- Si6CGe5 [C2]: MS2 (remark: doubtful: it includes the strain energy of another functional's geometry) formation energy 0.13 eV/atom
- Zn2NbTi3 [P4/mmm]: DFT (r2SCAN) Drude plasma energy (mean over directions) 4.139 eV, Drude plasma energy (in the basal plane) 4.751 eV, Drude plasma energy (along c) 2.500 eV, resistivity times mean free path, ρλ (mean over directions) 9.825 10⁻¹⁶ Ω m², resistivity times mean free path, ρλ (in the basal plane) 7.511 10⁻¹⁶ Ω m², resistivity times mean free path, ρλ (along c) 25.59 10⁻¹⁶ Ω m²
- GaZn3ScS6 [R3m]: hybrid DFT (HSE06) volume 20.5 Å³/atom
- Cd2SnPbPAs3 [P1]: DFT (PBEsol) density 5.996 g/cm³, mean distance to the nearest neighbour 2.582 Å, lattice constant a 6.062 Å, lattice constant b 6.101 Å, lattice constant c 7.398 Å, mean distance from the As site to its 4 nearest neighbours 2.651 Å
- ordered Ga0.25Al1.75NSb [R3m]: DFT (r2SCAN) density 4.679 g/cm³, mean distance to the nearest neighbour 2.240 Å, lattice constant a 3.099 Å, lattice constant c 102.7 Å, mean distance from the Sb site to its 4 nearest neighbours 3.021 Å
- ZnBaOTe [P63mc]: r²SCAN+D3(BJ) formation energy -1.85 eV/atom
- Ag2Ti [Cmcm]: DFT (PBEsol) (remark: not the ground state) density of states within about 0.2 eV of the Fermi level 0.495 states/eV per atom, spin polarisation near the Fermi level 20.70 %, largest spin moment on one atom 0.509 μB, energy relative to the P4/nmm structure 37.15 meV/atom
- Ga2Al2P3As [R3m]: hybrid DFT (HSE06) calculated smallest direct gap 2.344 eV
- Ag2CdGeS2Se2 [Fmm2]: PET-OMAD-S (machine-learned potential) shear modulus (Hill average) 14.81 GPa, Young's modulus (Hill average) 40.94 GPa, Poisson's ratio (Hill average) 0.382, longitudinal speed of sound in a polycrystal 3.785 km/s, transverse speed of sound in a polycrystal 1.655 km/s, elastic Debye temperature 193.2 K
- Au5Cr [C2/m]: PET-OMat-S (machine-learned potential) (remark: not the ground state) volume 17.4 Å³/atom
- AlInZnSe4 [I-4]: PET-OMAD-S (machine-learned potential) formation energy -0.68 eV/atom
- AuSc2Hf [P4/mmm]: r²SCAN+SOC volume 21.2 Å³/atom
- In5P3AsSb [Cm], +1.5% biaxial strain in the (001) plane: hybrid DFT (HSE06) calculated smallest direct gap 0.560 eV
- Nb5TiSb2 [P-4m2]: DFT (PBEsol) (remark: without LO-TO splitting) highest zone-center phonon frequency 231 cm-1
- manganese tetraboride [Pnnm]: DFT (PBEsol) net magnetic moment 0.11 μB/atom
- 3R-molybdenum diselenide, -3% strain applied along the [11-20] axis: DFT-LDA volume 19.0 Å³/atom
- tantalum phosphide [I41md], -2.4% strain applied along the [110] axis: DFT (r2SCAN) lattice constant a 3.282 Å, lattice constant c 11.55 Å, density 11.32 g/cm³, mean distance to the nearest neighbour 2.491 Å, shortest distance from Ta to its first shell of neighbours 2.491 Å, longest distance from Ta to its first shell of neighbours 2.543 Å; vs measured: unstrained TaP (I41md): density 11.1 g/cm³ (given as specific gravity); unstrained TaP (body-centred tetragonal, non-centrosymmetric, I41md): a = 3.32, c = 11.34 Å (single crystal, 300 K, x-ray diffraction)
- YScSe2 [R-3m]: PET-MAD-S 1.6 (machine-learned potential) (remark: without LO-TO splitting) highest zone-center phonon frequency 230 cm-1
- ordered Zn0.25Cd0.75S [P63mc]: hybrid DFT (HSE06) calculated band gap 2.42 eV
- PdGeS4 [P2/m], at 2 GPa: rVV10 (remark: without LO-TO splitting) highest zone-center phonon frequency 335 cm-1
- PdTa3 [Pm-3n]: MACE-MPA-0 (machine-learned potential) longitudinal speed of sound in a polycrystal 4.425 km/s, transverse speed of sound in a polycrystal 2.141 km/s, elastic Debye temperature 278.4 K
- AuTi3 [P4/mmm], +1% (001) biaxial strain: DFT (PBEsol) volume 16.5 Å³/atom; vs measured: unstrained AuTi3 (Pm-3m): volume 17.83 Å³/atom (diffraction)
- CoY [Cmcm], same cell size and shape as YGe: DFT (PBEsol) (remark: without LO-TO splitting) highest zone-center phonon frequency 311 cm-1
- Ba5Ca [P4/mmm]: HISS density of states within about 0.4 eV of the Fermi level 1.231 states/eV per atom